AsO4W in P-1 was studied in r2SCAN+rVV10, where its theoretical density equals 6.12 g/cc, its energy relative to competing phases equals 42 meV atom⁻¹, its crystal binding energy relative to isolated atoms equals 5.68 eV atom⁻¹ and its D(EF) equals 0.05 per eV per atom.
A (110) slab of tetragonal barium carbide was studied in DFT-r2SCAN, where its ionization potential equals 4.39 eV.
NZn2 in Ia-3 was studied in DFT-r2SCAN, where its mean atomic volume equals 12.6 Å^3/atom.
Within DFT-r2SCAN, In2O5Si in P21/c is found to have a formation enthalpy of -2.27 eV atom⁻¹.
Ge2Se5 in C2/c was studied in r2SCAN+rVV10, where its theoretical E_gap equals 1.00 eV.
Within DFT-r2SCAN, Ba2Ru2Sb4Zn in P4mm is found to have a mean atomic volume of 27.2 Å^3/atom.
Within DFT-r2SCAN, CTaTi2 in P21/m is found to have a formation enthalpy of -0.53 eV atom⁻¹.
C2Co3Cr6NiSi2 in R-3m was studied in DFT-r2SCAN, where its mean atomic volume equals 10.6 Å^3/atom.
1T-chromium diselenide was studied in r2SCAN+rVV10, where its formation enthalpy equals -0.65 eV atom⁻¹.
Fe2TiO5 in Pm (transition: either) was studied in HSE06 fit to orders, where its Weiss temperature θ from exchange constants fitted to HSE06 spin-configuration energies equals -1183 K.
Within DFT-r2SCAN, C2Pd3 in P-1 is found to have a theoretical E_gap of 0.00 eV.
Ba2CuSb in Fm-3m was studied in DFT-HSE06, where its theoretical smallest direct band-gap energy Eg,dir equals 1.03 eV.
Within DFT-r2SCAN, beryllium nitride in Ia-3 (species: O2) is found to have a −ΔE_rxn for O2 uptake of 7.85 eV per molecule and an O2 uptake by weight in the first reaction step of 87.2 %.
HfSc2Si in P42/n was studied in DFT-r2SCAN, where its formation enthalpy equals -0.51 eV atom⁻¹.
AgC3Zn5 in P1 was studied in DFT-r2SCAN, where its mean atomic volume equals 13.5 Å^3/atom.
Li6SrLa4V8O24 in P2 was studied in DFT-r2SCAN, where its theoretical density equals 5.26 g/cc, its energy relative to competing phases equals 96 meV atom⁻¹ and its crystal binding energy relative to isolated atoms equals 5.95 eV atom⁻¹.
Within DFT-r2SCAN, a (11-22) slab of BiGaO3 in P31 is found to have a surface energy of 0.81 J/m2.
Within DFT-r2SCAN, cobalt in Im-3m is found to have a mean atomic volume of 11.0 Å^3/atom. In experiments on Co (Fm-3m), the volume is 11.13 Å³/atom (291 K, diffraction).
Within DFT-r2SCAN, K4O5Pb in P-1 is found to have a G of 14 GPa and an E of 38 GPa.
Within DFT-r2SCAN, CaAg2WS4 in Pma2 is found to have a magnetic moment of 0.00 μ_B/atom.
In2Sb4SnZn in P-42c was studied in r2SCAN+rVV10, where its magnetic moment equals 0.00 μ_B/atom.
BiMnRhSe4 in Imma was studied in r2SCAN+rVV10, where its magnetic moment equals 0.00 μ_B/atom.
Ba2Ni3 in P-3m1 (double counting: fixed, bands: pbesol, kelvin: 600) was studied in PBEsol+DMFT at 600 K with a fixed double counting, where its magnetic-ion PDOS normalized to the total DOS at the poorer DMFT gap edge (0 when the gap is absent or determined by a wide band) equals 0.00 %.
Be2SiC2 in P-4m2 was studied in r2SCAN+rVV10, where its theoretical E_gap equals 1.06 eV.
Within spin-polarised G₀W₀@r2SCAN, F18Fe4Mn3 in I-43m (start: r²SCAN) is found to have an energy separation from the CBM up to the lowest empty d state in one-shot GW on r2SCAN of 0.00 eV.
A (510) slab of Co4Fe9 in I4/m was studied in DFT-r2SCAN, where its surface energy equals 2.67 J/m2.
MoMnC in P21/c (element: C, hole: whole) was studied in r2SCAN, with a whole hole (remark: may be 1 to 2 eV off in a magnet with no gap), where its first inflection point of the C K-edge with a full core hole equals 282.9 eV, its C K-edge first-peak energy with a full core hole equals 286.5 eV and its position of the carbon K-edge absorption maximum in the full core-hole (FCH) approximation equals 286.5 eV.
Within r2SCAN+rVV10, CuLaSiTe4 in Ama2 is found to have a mean atomic volume of 30.1 Å^3/atom.
Within HSE06, on r2SCAN's cells, thallium orthosilicate in P42/n is found to have a pressure derivative of the energy gap calculated with HSE06 of -147 meV per GPa and a HSE06 hydrostatic gap deformation potential ∂Eg/∂ln V of 3.51 eV.
TaReB in Cmcm was studied in the RPA on the bulk modulus (on r2SCAN's orbitals), where its RPA bulk modulus equals 322 GPa.
BiIrO3 in R-3 was studied in r2SCAN+rVV10, where its formation enthalpy equals -0.89 eV atom⁻¹.
InAl3O6 in Pbca was studied in DFT-r2SCAN, where its theoretical density equals 4.48 g/cc, its energy relative to competing phases equals 64 meV atom⁻¹ and its crystal binding energy relative to isolated atoms equals 5.90 eV atom⁻¹.